Computed values

Crystal & Symmetry & measured & Functional & Volume [Å³/atom] \\
\hline
KTeF5 & P4/nmm, no. 129 & KTeF5 (Pbcm): volume 17.48 Å³/atom (diffraction) & DFT (r2SCAN) & 16 \\
Pd3GeSi2 & P21/c, no. 14 & - & DFT (r2SCAN) & 15 \\
Nb2BC & Cmcm, no. 63 & - & DFT-PBEsol & 11 \\
Ge2NbOF7 & P21 & - & r²SCAN+rVV10 & 14 \\
Ti9Ta3Pd2Au14C8 & P-3m1, no. 164 & - & DFT (r2SCAN) & 14 \\
BiP7 & P213, no. 198 & - & hybrid DFT (HSE06) & 32 \\
SiP & R3m & SiP (Cmc21): volume 20.64 Å³/atom (293 K, diffraction) & DFT (r2SCAN) & 21 \\
Mo2CuZn2Ga & C2/m, no. 12 & - & DFT (r2SCAN) & 14 \\
Cu3Te & R-3m, no. 166 & - & DFT (r2SCAN) & 19 \\
Hf3NiPdPtAlSnSb & Cm, no. 8 & - & DFT (r2SCAN) & 20 \\
Co3Ir2Zn2Ga4 & P-3m1, no. 164 & - & DFT-PBEsol & 13 \\
Mg4Pd5Sb4 & P-4m2, no. 115 & - & r²SCAN+rVV10 & 19 \\
Tl2ZnB2O5 & P-1, no. 2 & - & DFT (r2SCAN) & 15 \\
TaNi2Os & Cmcm, no. 63 & - & DFT (r2SCAN) & 13 \\
Hf3Ni4Si4 & Immm, no. 71 & - & DFT (r2SCAN) & 14 \\
Fe3NiAl4 & P4/mmm, no. 123 & - & DFT (r2SCAN) & 12 \\
Be15Al2Si15P32 & P-4, no. 81 & - & LAK & 17 \\
Ag2HgSiS4 & I-42m, no. 121 & - & DFT (r2SCAN) & 22 \\
FeAl & R-3m, no. 166 & FeAl (Pm-3m): volume 12.32 Å³/atom (diffraction) & DFT (r2SCAN) & 13 \\
Hf5Ru3 & P4/mmm, no. 123 & - & DFT (r2SCAN) & 18 \\
As2O5 & Pnma, no. 62 & As2O5 (P212121): volume 12.07 Å³/atom (diffraction) & hybrid DFT (HSE06) & 12 \\
InSbO2S & Pnma & - & HSE06+D3 & 16 \\
SrLaAlTiO6 & P4mm & - & DFT (r2SCAN) & 11 \\
EuAg15CdIn15Se16S16 & P1 & - & r²SCAN+rVV10 & 26 \\